Calculated properties

Experimentally, Zr2Se (Pnnm) has a volume of 19.98 Å³/atom (diffraction). With DFT (LDA), we obtain for Zr2Se (P-3m1) a volume of 20.8 Å³/atom.

Calculations on ordered CdS0.75Se0.25 (Pmm2) with DFT-r2SCAN yield a volume of 26.2 Å³/atom.

Calculations on Mg4S2SeTe (I-42m) with DFT-PBEsol (remark: without LO-TO splitting) yield a highest zone-center phonon frequency of 311 cm-1.

Calculations on wolframite-type scandium orthoniobate (+2% isotropic strain within the (001) plane) with DFT-PBEsol yield a static dielectric constant of 27.1.

In the lab, AlN (F-43m) shows a smallest direct gap of 5.93 eV (film, spectroscopic ellipsometry). Calculations on rock salt aluminium nitride (+1.6% uniaxial deformation along [111]) with DFT-HSE06 yield a calculated smallest direct gap of 6.989 eV.

With DFT-PBEsol, we obtain for Al2In2P3As (R3m) (-1.5% isotropic strain within the (0001) plane) (remark: without LO-TO splitting) a highest zone-center phonon frequency of 437 cm-1.

Calculations on MoBiN3 (Cmcm) (-3% isotropic strain within the (001) plane) with WC yield an energy relative to the unstrained cell of 26.58 meV/atom and a mean in-plane stress, positive in tension of -10.60 GPa.

Calculations on Zn2Pt2IrNiTa2 (C222) (+0.8% isotropic strain within the (001) plane) with r2SCAN+rVV10 yield a density of states within about 0.2 eV of the Fermi level of 0.581 states/eV per atom, an energy relative to the unstrained cell of 2.452 meV/atom and a mean in-plane stress, positive in tension of 3.380 GPa.

With MACE-MPA-0 (machine-learned potential), we obtain for Rb2K3AgO2Te (Pmm2) a volume of 32.5 Å³/atom.

With DFT-r2SCAN, we obtain for NbTiSi (I4/mmm) (on the lattice of HfTiSi) a mean distance to the nearest neighbour of 2.694 Å and a mean distance from the Nb site to its 5 nearest neighbours of 2.728 Å.

Calculations on Nb3TiB4 (Cm) with HISS yield a volume of 11.0 Å³/atom.

With SevenNet-0 (machine-learned potential), we obtain for SnCa2Se4 (Pbam) a bulk modulus of 32 GPa.